crystal	symmetry	system	experimental value	theory	volume [Å³ per atom]
SiSn	Pmma, no. 51	-	-	PET-OMAD-S (machine-learned potential)	26.6
KNa2CuO2	I4mm, no. 107	-	-	PBE+D3(BJ)	16.8
BiOBr	Pnma	+1.5% biaxial strain in the (001) plane	unstrained BiOBr (P4/nmm): volume 20.64 Å³/atom (diffraction)	DFT (PBEsol)	21.9
Ga3PSb2	P3m1, no. 156	pressure: 4.5 GPa	-	r²SCAN+D3(BJ)	24.0